Calculated properties

PdAs$_{2}$O$_{6}$ (#162) | r²SCAN | unit-cell parameter a: 4.854 Å | lattice parameter c: 4.652 Å | density ρ: 6.161 g/cm3 | average nearest-neighbor distance: 1.883 Å | minimum first-shell coordination distance d$_{min}$ of Pd: 2.222 Å | longest Pd–neighbour distance in the first coordination sphere: 2.222 Å; vs measured: a = 4.817 Å (5 K, neutron powder diffraction)
V6TeSe (R-3) | r²SCAN | unit-cell parameter a: 6.788 Å | lattice parameter c: 8.313 Å | density ρ: 7.691 g/cm3 | average nearest-neighbor distance: 2.434 Å
La4Sc4Ge4CN (Cmmm), +1.6% uniaxial strain along [100] | r²SCAN | unit-cell parameter a: 6.394 Å | lattice parameter b: 15.95 Å | lattice parameter c: 6.280 Å | density ρ: 5.454 g/cm3 | average nearest-neighbor distance: 2.566 Å | minimum first-shell coordination distance d$_{min}$ of Sc: 2.228 Å
KTlCdSnS4 (I222) | HSE06 | unit-cell parameter a: 6.794 Å | lattice parameter b: 7.885 Å | lattice parameter c: 7.889 Å | density ρ: 4.737 g/cm3 | average nearest-neighbor distance: 2.663 Å
Zr$_{2}$Sn$_{3}$Se$_{10}$ (#12), under uniaxial strain of -0.8% in the [010] direction | r²SCAN+D3(BJ) | unit-cell parameter a: 14.09 Å | lattice parameter b: 3.774 Å | lattice parameter c: 14.72 Å | density ρ: 5.640 g/cm3 | average nearest-neighbor distance: 2.674 Å | minimum first-shell coordination distance d$_{min}$ of Zr: 2.644 Å
NiVO$_{4}$ (#13), under uniaxial strain of -0.75% in the [010] direction | r²SCAN | unit-cell parameter a: 4.323 Å | lattice parameter b: 5.333 Å | lattice parameter c: 4.802 Å | density ρ: 5.209 g/cm3 | average nearest-neighbor distance: 1.824 Å | minimum first-shell coordination distance d$_{min}$ of Ni: 1.901 Å
Pt$_{5}$ZnP (#123), under 2.5 GPa | r²SCAN | unit-cell parameter a: 3.878 Å | lattice parameter c: 6.922 Å | density ρ: 17.09 g/cm3 | average nearest-neighbor distance: 2.512 Å | minimum first-shell coordination distance d$_{min}$ of Pt: 2.421 Å | longest Pt–neighbour distance in the first coordination sphere: 2.795 Å
Sc3TeS2 (P-3m1), -1.5% biaxial strain in the (0001) plane | r²SCAN+D3(BJ) | unit-cell parameter a: 3.702 Å | lattice parameter c: 22.13 Å | density ρ: 4.128 g/cm3 | average nearest-neighbor distance: 2.661 Å | minimum first-shell coordination distance d$_{min}$ of Te: 2.865 Å | longest Te–neighbour distance in the first coordination sphere: 2.945 Å
YSc$_{5}$AlN$_{7}$ (#160) | r²SCAN | unit-cell parameter a: 3.190 Å | lattice parameter c: 54.57 Å | density ρ: 4.545 g/cm3 | average nearest-neighbor distance: 2.240 Å
C$_{16}$H$_{30}$Si$_{2}$ (#2), under 2 GPa | r²SCAN+D3(BJ) | unit-cell parameter a: 5.828 Å | lattice parameter c: 8.574 Å | density ρ: 1.240 g/cm3 | average nearest-neighbor distance: 1.148 Å | minimum first-shell coordination distance d$_{min}$ of Si: 1.862 Å | longest Si–neighbour distance in the first coordination sphere: 1.878 Å; vs measured: C16H30Si2 (P-1): a = 6.363, b = 8.963, c = 9.157 Å (single crystal, 178 K, single-crystal X-ray diffraction, on the paper's own axes)
Ti$_{5}$ZnGa$_{2}$ (#139) | r²SCAN | unit-cell parameter a: 4.003 Å | lattice parameter c: 15.82 Å | density ρ: 5.820 g/cm3 | average nearest-neighbor distance: 2.790 Å
Ti$_{3}$MoSi$_{4}$ (#6) | r²SCAN | unit-cell parameter a: 4.956 Å | lattice parameter b: 3.652 Å | lattice parameter c: 6.414 Å | density ρ: 5.034 g/cm3 | average nearest-neighbor distance: 2.463 Å | interaxial angle β in the conventional cell: 90.62 degrees
Ni4Co2AuIn3 (Pm), +0.75% biaxial strain in the (001) plane | PBEsol | unit-cell parameter a: 5.168 Å | lattice parameter b: 4.050 Å | lattice parameter c: 7.248 Å | density ρ: 9.806 g/cm3 | average nearest-neighbor distance: 2.453 Å | minimum first-shell coordination distance d$_{min}$ of Co: 2.330 Å
C$_{2}$As$_{2}$F$_{12}$N$_{2}$Te$_{4}$ (#14), under 2 GPa | r²SCAN+D3(BJ) | unit-cell parameter a: 6.247 Å | lattice parameter b: 10.14 Å | lattice parameter c: 12.59 Å | density ρ: 4.233 g/cm3 | average nearest-neighbor distance: 1.799 Å | minimum first-shell coordination distance d$_{min}$ of C: 1.155 Å
C$_{5}$H$_{11}$NO$_{2}$ (#14), under 6 GPa | r²SCAN+D3(BJ) | unit-cell parameter a: 4.887 Å | lattice parameter b: 8.247 Å | lattice parameter c: 12.52 Å | density ρ: 1.577 g/cm3 | average nearest-neighbor distance: 1.121 Å | minimum first-shell coordination distance d$_{min}$ of N: 1.011 Å
TiNbCu$_{4}$Al$_{2}$ (#123), ε$_{biax}$ = +1% in the (001) plane | r²SCAN | unit-cell parameter a: 2.871 Å | lattice parameter c: 26.74 Å | density ρ: 6.763 g/cm3 | average nearest-neighbor distance: 2.580 Å | minimum first-shell coordination distance d$_{min}$ of Ti: 2.709 Å | longest Ti–neighbour distance in the first coordination sphere: 2.871 Å
Li$_{8}$SnPbO$_{8}$ (#38) | HSE06 | unit-cell parameter a: 6.438 Å | lattice parameter b: 8.216 Å | lattice parameter c: 7.265 Å | density ρ: 4.403 g/cm3 | average nearest-neighbor distance: 1.949 Å
MnFeCo$_{2}$Ni$_{4}$ (#25) | PBEsol | unit-cell parameter a: 3.494 Å | lattice parameter b: 3.500 Å | lattice parameter c: 6.980 Å | density ρ: 9.016 g/cm3 | average nearest-neighbor distance: 2.451 Å
Zr$_{3}$NbCN$_{3}$ (#38) | r²SCAN | unit-cell parameter a: 3.234 Å | lattice parameter b: 6.466 Å | lattice parameter c: 9.142 Å | density ρ: 7.307 g/cm3 | average nearest-neighbor distance: 2.249 Å
CaCuOTe (#129) | r²SCAN | unit-cell parameter a: 3.943 Å | lattice parameter c: 11.82 Å | density ρ: 4.467 g/cm3 | average nearest-neighbor distance: 2.409 Å
ZnCdSe$_{4}$ (#14) | HSE06 | unit-cell parameter a: 6.480 Å | lattice parameter b: 6.503 Å | lattice parameter c: 6.500 Å | density ρ: 5.986 g/cm3 | average nearest-neighbor distance: 2.476 Å | interaxial angle β in the conventional cell: 90.56 degrees
Ni3In (Pm-3m) | r²SCAN | unit-cell parameter a: 3.699 Å | density ρ: 9.546 g/cm3 | average nearest-neighbor distance: 2.615 Å | minimum first-shell coordination distance d$_{min}$ of Ni: 2.615 Å | longest Ni–neighbour distance in the first coordination sphere: 2.615 Å; vs measured: a = 3.75 Å (powder)
C$_{4}$H$_{11}$NO$_{2}$ (#14), under 3 GPa | r²SCAN+D3(BJ) | unit-cell parameter a: 5.623 Å | lattice parameter b: 9.875 Å | lattice parameter c: 10.23 Å | density ρ: 1.497 g/cm3 | average nearest-neighbor distance: 1.086 Å | minimum first-shell coordination distance d$_{min}$ of C: 1.088 Å; vs measured: C4H11NO2 (P21/c): a = 6.086 Å (single crystal, 200 K, single-crystal X-ray diffraction, on the paper's own axes)
C$_{6}$H$_{22}$N$_{2}$O$_{6}$P$_{2}$ (#14) | r²SCAN+D3(BJ) | unit-cell parameter a: 4.891 Å | lattice parameter b: 8.748 Å | lattice parameter c: 14.93 Å | density ρ: 1.519 g/cm3 | average nearest-neighbor distance: 1.148 Å | interaxial angle β in the conventional cell: 106.5 degrees
C$_{6}$N$_{6}$O$_{3}$ (#14), under 6 GPa | r²SCAN+D3(BJ) | unit-cell parameter a: 12.66 Å | lattice parameter b: 8.178 Å | lattice parameter c: 5.982 Å | density ρ: 2.194 g/cm3 | average nearest-neighbor distance: 1.269 Å | minimum first-shell coordination distance d$_{min}$ of N: 1.150 Å; vs measured: C6N6O3 (P21/c): a = 13.639, b = 8.899, c = 6.925 Å (single crystal, 293 K, single-crystal diffraction, on the paper's own axes)
ZrTaMo$_{2}$S$_{8}$ (#25), ε$_{biax}$ = -1% in the (010) plane | r²SCAN+rVV10 | unit-cell parameter a: 3.268 Å | lattice parameter b: 12.31 Å | lattice parameter c: 5.712 Å | density ρ: 5.208 g/cm3 | average nearest-neighbor distance: 2.432 Å | minimum first-shell coordination distance d$_{min}$ of Zr: 2.498 Å
Ta$_{5}$W$_{3}$ (#123) | r²SCAN | unit-cell parameter a: 3.248 Å | lattice parameter c: 13.03 Å | density ρ: 17.59 g/cm3 | average nearest-neighbor distance: 2.783 Å
Ge2Bi2S2Te3 (R3m) | r²SCAN+rVV10 | unit-cell parameter a: 4.130 Å | lattice parameter c: 51.75 Å | density ρ: 6.583 g/cm3 | average nearest-neighbor distance: 2.829 Å | minimum first-shell coordination distance d$_{min}$ of S: 2.568 Å | longest S–neighbour distance in the first coordination sphere: 2.725 Å
AgSe$_{2}$Br$_{6}$ (#2), under 1 GPa | r²SCAN+D3(BJ) | unit-cell parameter a: 4.085 Å | lattice parameter b: 7.685 Å | lattice parameter c: 8.717 Å | density ρ: 4.778 g/cm3 | average nearest-neighbor distance: 2.416 Å | average Ag-site bond length (4 nearest neighbors): 2.614 Å
Zn$_{2}$MoO$_{4}$ (#15), under uniaxial strain of +1.2% in the [010] direction | r²SCAN | unit-cell parameter a: 7.857 Å | lattice parameter b: 11.05 Å | lattice parameter c: 4.777 Å | density ρ: 5.154 g/cm3 | average nearest-neighbor distance: 1.863 Å | minimum first-shell coordination distance d$_{min}$ of Mo: 1.774 Å
MnFe$_{3}$Al$_{4}$ (#123) | PBEsol | unit-cell parameter a: 2.848 Å | lattice parameter c: 11.62 Å | density ρ: 5.823 g/cm3 | average nearest-neighbor distance: 2.463 Å
C$_{4}$H$_{8}$N$_{2}$O$_{2}$Se (#2), under 3 GPa | HSE06+D3 | unit-cell parameter a: 5.706 Å | lattice parameter b: 6.512 Å | lattice parameter c: 8.339 Å | density ρ: 2.244 g/cm3 | average nearest-neighbor distance: 1.165 Å | minimum first-shell coordination distance d$_{min}$ of C: 1.070 Å